First-principles data

Formula & Space group & Case & Method & Remark & Result & observed \\
\hline
Ti2IrAl5 & C222 & - & PET-OMat-S (machine-learned potential) & - & mean atomic volume 15.4 Å³/atom & - \\
SrF$_{2}$ & P-62m & using the BaF$_{2}$ cell parameters & DFT (LDA) & - & calculated direct band gap 5.864 eV & - \\
Fe8Co2GaSn & I4/mmm & - & r²SCAN+rVV10 & - & magnetic moment per atom 2.06 Bohr magnetons per atom & - \\
CsAsF6 & R-3m & - & DFT-r2SCAN & without LO-TO splitting & highest optical phonon frequency at Γ 692 cm^-1 & - \\
SbPO$_{2}$F$_{6}$ & P-1 & - & r²SCAN+D3(BJ) & without LO-TO splitting & highest optical phonon frequency at Γ 1212 cm^-1 & - \\
AlSiS3 & C2/m & - & HSE06+D3(BJ) & - & hole eff. mass (directional harmonic avg.) 0.733 m_0; G$_{H}$ 21.35 GPa; Hill Young's modulus E$_{H}$ 52.54 GPa; maximum phonon frequency at Γ (simulation cell) 600.2 cm^-1; isotropic Poisson ratio (VRH) 0.230 & - \\
PdAuIn$_{2}$ & P-3m1 & biaxially strained by +1.5% in the (0001) plane & TPSS & - & electronic DOS in a window of about ±0.2 eV centered on the Fermi energy 0.412 states/eV per atom; mean carrier speed at the Fermi energy 9.533 10⁵ m/s & - \\
In$_{3}$AlAsSb$_{3}$ & Pm & - & SCAN0 & - & calculated energy band gap 0.89 eV & - \\
LiCaP & P6$_{3}$/mmc & - & MACE-MPA-0 (machine-learned potential) & - & bulk elastic modulus 46 GPa & - \\
rock-salt CdS & - & - & DFT-PBEsol & - & mean atomic volume 19.7 Å³/atom & CdS (F-43m): volume = 24.81 Å³/atom (diffraction) \\
CuAuAl$_{2}$S$_{4}$ & I-4 & - & mBJ & - & hole eff. mass (directional harmonic avg.) 1.892 m_0 & - \\
LuNbO$_{4}$ & I4$_{1}$/amd & 6 GPa & HSEsol & - & calculated energy band gap 5.59 eV & - \\
SiO$_{2}$ & C2 & biaxially strained by -1.6% in the (010) plane & DFT-HSE06 & - & calculated energy band gap 7.56 eV & unstrained SiO2 (phase not stated): band gap = 9.0 eV (indirect) \\
ordered W$_{0.5}$Mo$_{0.5}$Pt & Pmm2 & - & MACE-MPA-0 (machine-learned potential) & - & G$_{H}$ 135.9 GPa; Hill Young's modulus E$_{H}$ 355.7 GPa; isotropic Poisson ratio (VRH) 0.309; isotropic aggregate V$_{P}$ 5.199 km s⁻¹; transverse sound velocity v$_{t}$ of the polycrystalline aggregate 2.733 km s⁻¹; Debye temperature Θ$_{D}$ from the average sound velocity 366.6 K & - \\
RuO4 & C2/c & at 6 GPa & BEEF-vdW & - & mean atomic volume 13.6 Å³/atom & - \\
TlSeO$_{3}$F & P2$_{1}$/m & - & r²SCAN+D3(BJ)-ATM & - & mean atomic volume 16.0 Å³/atom & - \\
FrTl2NbS4 & I-42m & +1.6% uniaxial strain along [110] & PET-MAD-S 1.6+D3(BJ) (machine-learned potential) & - & mean atomic volume 31.3 Å³/atom & - \\
Ti$_{6}$Al$_{2}$C & Fm-3m & - & DFT-HSE06 & - & electronic DOS in a window of about ±0.2 eV centered on the Fermi energy 0.740 states/eV per atom; spin polarisation in the vicinity of the Fermi level -41.25 %; largest single-site spin moment (m$_{max}$) 0.266 μB & - \\
Ga3AlP2As2 & Fmm2 & +3.6% shear strain between [010] and [001] & DFT-PBEsol & - & E$_{strained}$ − E$_{unstrained}$ 5.088 meV/atom; τ 2.114 GPa & - \\
Ca$_{2}$Ir$_{3}$Si & R-3m & - & MS2 & - & calculated energy band gap 0.00 eV & - \\
RbNaS & P-6m2 & - & DFT (LDA) & - & m$_{e}$* 0.26 m_0 & - \\
D03 Fe$_{3}$Ga & - & +6.75% shear deformation between [001] and [110] & DFT-r2SCAN & - & minimum optical phonon frequency ω$_{min}$ at the Γ point (imaginary modes negative) 180.8 cm^-1 & - \\
MgV$_{4}$GaC$_{2}$ & P-6m2 & - & DFT-r2SCAN & - & intrinsic resistivity at 300 K 42.2 micro-ohm cm & - \\
Tl3TaS4 & I-43m & - & DD-RSH-CAM & - & calculated energy band gap 3.34 eV & optical gap = 2.6 eV (optical transmittance edge) \\
Ca$_{2}$Tl$_{3}$Al & Cm & - & DFT-PBEsol & - & Debye temperature Θ$_{D}$ from the average sound velocity 164.3 K & - \\
Cu4Ta3NbO12 & C2 & - & DFT-PBEsol & - & mean electronic dielectric constant ε$_{∞}$ 5.670; orientationally averaged refractive index in the long-wavelength limit 2.381 & - \\
SrCaCd & P4/nmm & - & DFT-HSE06 & - & mean atomic volume 38.9 Å³/atom & - \\
Au$_{2}$ZnGa$_{2}$ & P-3m1 & using the Pt$_{2}$ZnGa$_{2}$ cell parameters & MACE-MPA-0 (machine-learned potential) & - & minimum optical phonon frequency ω$_{min}$ at the Γ point (imaginary modes negative) 57.68 cm^-1 & - \\
tetragonal Cu$_{2}$HgI$_{4}$ & - & uniaxial strain ∥ [001]: -1.5% & LAK & - & calculated direct band gap 1.101 eV & Cu2HgI4 (I-42m): band gap = 1.96 eV (film, optical measurement) \\
NaAlBiH & P6$_{3}$mc & - & DFT-HSE06 & - & enthalpy of formation -0.23 eV/atom & - \\
TiSn$_{3}$S$_{6}$Se$_{2}$ & C2/m & - & DFT-PBEsol & - & enthalpy of formation -0.58 eV/atom & - \\
L12-ordered CoPt$_{3}$ & - & biaxially strained by -3% in the (001) plane & MEAM (force field) & - & mean atomic volume 14.0 Å³/atom & unstrained CoPt3 (Pm-3m): volume = 14.06 Å³/atom (diffraction) \\